DFT results

## CdHgSe2 (space group Cm), (010) surface, 4.3 Å film
HSE results
average nearest-neighbor distance: 2.578 Å
vertical distance between the film's topmost and bottommost nuclei: 2.633 Å
shortest nearest-neighbor distance: 2.576 Å

## LuInI6 (space group C2), sheet, 1 layer
PBEsol+D3 results
valence band maximum below the vacuum level: 6.2 eV

## mercury phosphide HgP$_2$ (space group P4$_3$2$_1$2, no. 96), (001) facet, t$_{film}$ = 4.9 Å
HSE results
valence band maximum below the vacuum level: 5.1 eV

## Pd6CuGa (space group P4/mmm), neutral N interstitial, 32-atom cell, from the pure elements
WC results
remark: doubtful: it includes the strain energy of another functional's geometry
E$_f$: 1.3 eV

## Fe$_6$Pt$_3$PdNi$_2$ intermetallic (space group P4/mmm, no. 123)
rMS-RPBEl results
N(E) within ~0.4 eV of E$_F$: 0.667 states/eV per atom
spin polarisation of the electronic states near the Fermi level: -48.39 %
maximum spin magnetic moment on a single atom: 3.018 Bohr magnetons

## In$_4$Al$_2$NP$_5$ (space group Pm, no. 6), Ge on the Al site (site 2 of 2), 1 out of 4
LDA results
remark: doubtful: it includes the strain energy of another functional's geometry
substitutional energy: 1.5 eV

## Pr$_2$NBi (space group P4/nmm, no. 129), (100) facet, t$_{film}$ = 4.6 Å
PBEsol+SOC results
calculated E$_{gap}$: 0.0 eV

## Hf$_3$S$_2$SeTe$_3$ (space group P31m, no. 157), 2D form, N = 2 layers
HSE06+D3(BJ) results
calculated minimum direct energy gap: 1.229 eV

## Sc6In2N (space group Fm-3m), (111) surface, 5.1 Å film
GGA-PBEsol results
vacuum work function: 4.0 eV

## Lu3ScO6 (space group R-3), Cd substituting for Sc (site 1 of 2), 1 in 4
TM results
net magnetic moment of the simulation cell (spin only): 1 Bohr magnetons
maximum spin magnetic moment on a single atom: 0.091 Bohr magnetons

## In2Ga2SeTe3 (space group Cm)
GGA-PBEsol results
lattice parameter along the a axis: 7.211 Å
cell parameter along the b axis: 4.191 Å
unit cell dimension c: 13.76 Å
mass density: 6.743 g/cm^3
average nearest-neighbor distance: 2.901 Å
average bond length from Se to its 6 closest atoms: 2.852 Å

## FrCsTeCl$_6$ (space group F-43m, no. 216)
GGA-PBEsol results
ε(0): 7

## MgBe3Cd2Se6 (space group P1)
r²SCAN results
volume per atom: 22 Å^3/atom

## YBiO2F2 (space group P-4m2), neutral Y vacancy, 24-atom cell, from the pure elements
GGA-PBEsol results
E$_f$: 10.2 eV

## clinopyroxene magnesium metagermanate (space group C2/c, no. 15), Zn on the Mg site (site 1 of 2), 1 out of 8
HSE results
calculated widest gap in the density of states around E$_F$: 4.507 eV
calculated energy gap between occupied and unoccupied states: 4.507 eV
experiment: undoped MgGeO3 (Pbca): optical gap 5.68 eV (polycrystal, 295 K, diffuse reflectance)

## PdCuSn$_2$ intermetallic (space group P-3m1, no. 164)
r²SCAN results
N(E) within ~0.2 eV of E$_F$: 0.316 states/eV per atom
mean Fermi speed: 10.64 10⁵ m/s